DFT results

[G0W0 with spin-orbit coupling] Ga2SiTe (space group I-42d): theoretical band-gap energy = 1.43 eV
[HSE06] monoclinic C5H9ON (space group P21/c): theoretical band-gap energy = 5.98 eV
[r2SCAN] trigonal Ca7ScTa32O88 (space group P312): theoretical band-gap energy = 0.00 eV
[r2SCAN] antiperovskite Ca3PbO (space group Pm-3m) (remark: without spin-orbit coupling): theoretical band-gap energy = 0.20 eV
[HSE06] monoclinic CuZn2GaS4 (space group Cm): theoretical band-gap energy = 1.66 eV
[r2SCAN] Sc2NiGe (space group P21/m): theoretical band-gap energy = 0.00 eV
[r2SCAN] orthorhombic Dy4Sb3Se (space group Cmmm) (remark: 4f levels left out): theoretical band-gap energy = 0.00 eV
[r2SCAN] tetragonal HfPd12Ge3 (space group P4/mmm): theoretical band-gap energy = 0.00 eV
[HSE06+D3] tetragonal Cu2InBSe4 (space group I-4): theoretical band-gap energy = 1.94 eV
[HSE06] SrZnO2 (space group Pnma): theoretical band-gap energy = 3.84 eV; vs experimental value: SrZnO2 (Pnma): band gap 3.95 eV (nanostructure, optical absorption edge)
[HSE06] tetragonal AuSbN2 (space group I-42d): theoretical band-gap energy = 0.00 eV
[HSE06] orthorhombic Na2CdSnS4 (space group Pmn21): theoretical band-gap energy = 2.77 eV